{"formula": "orthorhombic Pb₂ZnS₂Se", "sg": "#36", "case": "-1.5% biaxial strain in the (001) plane, other dimensions held", "xc": "PBEsol", "hole effective mass (harmonic mean over directions) [m_0]": 0.885, "E_strained − E_unstrained [meV/atom]": 4.190, "average in-plane stress (tensile positive) [GPa]": -1.576}
{"formula": "orthorhombic CoCu₄Ti₇", "sg": "#35", "xc": "r2SCAN", "formation energy from the elements [eV atom⁻¹]": 0.03}
{"formula": "trigonal MgHgS₂", "sg": "#156", "xc": "PET-MAD-S 1.6 (machine-learned potential)", "min. optical phonon freq. at Γ (imag. as negative) [cm-1]": 49.37}
{"formula": "tetragonal K₂SeF₂Cl₄", "sg": "#139", "xc": "HSE06", "calculated energy gap [eV]": 3.42}
{"formula": "monoclinic Ag₂ZnSiSe₂Te₂", "sg": "#5", "case": "+1% uniaxial strain along [100]", "xc": "r2SCAN", "cell parameter a [Å]": 14.07, "b-axis length [Å]": 5.800, "lattice constant c [Å]": 5.779, "theoretical density [g/cc]": 5.569, "average nearest-neighbour interatomic distance [Å]": 2.478, "smallest first-neighbour distance of silver [Å]": 2.660}
{"formula": "monoclinic Cd₂SnZn₂Te₅", "sg": "#9", "xc": "PET-MAD-S 1.6 (machine-learned potential)", "volume [Å3/atom]": 33.6}
{"formula": "rhombohedral Ti₂V₃Mo", "sg": "#166", "xc": "HSE06", "min. optical phonon freq. at Γ (imag. as negative) [cm-1]": 155.3}
{"formula": "tetragonal SrRhIrGe₂", "sg": "#119", "xc": "PET-MAD-S 1.6 (machine-learned potential)", "remark": "without LO-TO splitting", "highest optical phonon frequency at Γ [cm-1]": 255}
{"formula": "PtPd2Cu", "sg": "P4/mmm", "xc": "PBEsol", "calculated energy gap [eV]": 0.00}
{"formula": "PtSnMoS6", "sg": "P3m1", "xc": "r2SCAN+rVV10", "density of states N(E) averaged over approximately EF ± 0.2 eV [states/eV per atom]": 0.172}
{"formula": "orthorhombic Cu₃PSe₄", "sg": "#31", "experiment": "volume = 20.39 Å³/atom (diffraction)", "xc": "PBEsol", "volume [Å3/atom]": 20.0}
{"formula": "tetragonal Sn₅Si₃", "sg": "#115", "xc": "WC", "density of states N(E) averaged over approximately EF ± 0.2 eV [states/eV per atom]": 0.139, "arithmetic mean of the Voigt and Reuss shear moduli [GPa]": 25.13, "Hill Young's modulus EH [GPa]": 65.22, "elastic stiffness coefficient c11 [GPa]": 83.79, "elastic stiffness coefficient c12 [GPa]": 40.06, "elastic stiffness coefficient c13 [GPa]": 40.10}
{"formula": "rhombohedral Rh₃Pd₂", "sg": "#166", "xc": "SevenNet-l3i5 (machine-learned potential)", "formation energy from the elements [eV atom⁻¹]": 0.03}
{"formula": "tetragonal CrPt₂Ga", "sg": "#123", "xc": "HSE06", "net magnetic moment μ [μ_B/atom]": 0.00}
{"formula": "trigonal SnGeS₃", "sg": "#162", "xc": "rev-vdW-DF2", "density of states N(E) averaged over approximately EF ± 0.2 eV [states/eV per atom]": 0.454}
{"formula": "rhombohedral Na₄CdAs₂", "sg": "#166", "xc": "r2SCAN", "hole effective mass (harmonic mean over directions) [m_0]": 0.704, "arithmetic mean of the Voigt and Reuss shear moduli [GPa]": 11.83, "Hill Young's modulus EH [GPa]": 30.29, "elastic stiffness coefficient c11 [GPa]": 44.88, "elastic stiffness coefficient c12 [GPa]": 10.64}
{"formula": "orthorhombic Ce₂RhCuGe₄", "sg": "#38", "xc": "SevenNet-0 (machine-learned potential)", "remark": "without LO-TO splitting", "highest optical phonon frequency at Γ [cm-1]": 246}
{"formula": "tetragonal AuCuBi₂O₂S₂", "sg": "#115", "xc": "HSE06+D3(BJ)", "calculated energy gap [eV]": 1.15}
{"formula": "Hg2MgSTe2", "sg": "I-4m2", "case": "-1% biaxial strain in the (110) plane", "xc": "GAM", "volume [Å3/atom]": 34.0}
{"formula": "tetragonal AgAuZnSiS₄", "sg": "#82", "case": "+2% biaxial strain in the (001) plane", "xc": "optB88-vdW", "CBM effective mass [m_0]": 0.17}
{"formula": "Ni2Co5Cu", "sg": "Cmmm", "case": "on the lattice of Pt2Co5Cu", "xc": "LDA", "calculated energy gap [eV]": 0.00}
{"formula": "Ba2V2O5", "sg": "P4/mmm", "xc": "AM05+SOC", "density of states N(E) averaged over approximately EF ± 0.2 eV [states/eV per atom]": 0.446}
{"formula": "orthorhombic HfZr₂TiO₈", "sg": "#21", "case": "-1.5% biaxial strain in the (010) plane", "xc": "DSH", "calculated smallest valence-to-conduction band gap at the same k-point [eV]": 6.103}
{"formula": "tetragonal InCuGa₂Te₄", "sg": "#121", "xc": "PET-OMat-S (machine-learned potential)", "elastic stiffness coefficient c11 [GPa]": 42.42, "elastic stiffness coefficient c12 [GPa]": 35.41, "elastic stiffness coefficient c13 [GPa]": 27.46, "elastic stiffness coefficient c33 [GPa]": 25.01, "elastic stiffness coefficient c44 [GPa]": 1.70}